* GeSi₆C₇ (Imm2): GW (G0W0@PBEsol) calculated smallest direct gap 2.047 eV
* SiO₂ (Fd-3m), +1.5% uniaxial strain along [111]: r²SCAN calculated smallest direct gap 5.965 eV [observed: unstrained SiO2 (P42/mnm): optical gap 8.75 eV (single crystal, 290 K, optical absorption threshold)]
* CsTl₂NbSe₄ (cesium thallium niobium selenide) (I-42m): HSE calculated smallest direct gap 3.012 eV
* C16H11BrO (P21/c), at 2 GPa: r2SCAN+D3(BJ)-ATM calculated smallest direct gap 1.929 eV
* ordered K₀.₅Na₀.₅SrCl₃ (R3), -2.4% biaxial strain in the (10-10) plane, other dimensions held: HSE calculated smallest direct gap 6.766 eV, elastic strain energy 5.956 meV/atom, ⟨σ∥⟩ (tension positive) -1.252 GPa
* YScCu₂O₄ (yttrium scandium copper oxide) (P-3m1), -1.2% biaxial strain in the (0001) plane: LDA+U calculated smallest direct gap 2.913 eV
* C10H14O4Pt (P-1), -1% biaxial strain in the (001) plane: HSE calculated smallest direct gap 3.594 eV
* anorpiment (As2S3) (P-1), at 0.5 GPa: HSE06+D3(BJ) calculated smallest direct gap 2.849 eV, hole effective mass (harmonic mean over directions) 1.205 m₀, median energy of optical transitions 6.032 eV [observed: As2S3 (phase not stated) at ambient pressure: smallest direct gap 2.9 eV (single crystal, 10 K, strong direct-transition edge, optical absorption)]
* NaLi3Au4Br8 (R-3m), +2.4% biaxial strain in the (0001) plane, other dimensions held: vdW-DF2 calculated smallest direct gap 2.257 eV
* XeF₄ (I4/m): PBEsol+D3(BJ) calculated smallest direct gap 3.234 eV
* C₁₄H₂₄Si₂ (C2/m): HSE06+D3 calculated smallest direct gap 5.782 eV, hole effective mass (harmonic mean over directions) 2.966 m₀
* ordered AgTlS₁.₅Te₀.₂₅Se₀.₂₅ (P1), +3.6% uniaxial strain along [001], other dimensions held: WC (remark: doubtful: the gap is so narrow that the bands may be crossed or inverted) calculated smallest direct gap 0.034 eV
* NaSc₂AsO₆ (R3): HSE calculated smallest direct gap 5.627 eV
* Na₃BiAs₆Se₁₂ (P-3): r2SCANh calculated smallest direct gap 2.024 eV
* ordered Cd₀.₅Hg₀.₅Se (R3m): HSE calculated smallest direct gap 0.513 eV
* stannite Cu₂HgSnS₄: HSE calculated smallest direct gap 0.746 eV [observed: band gap 0.83 eV (powder, UV/Vis/NIR diffuse reflectance)]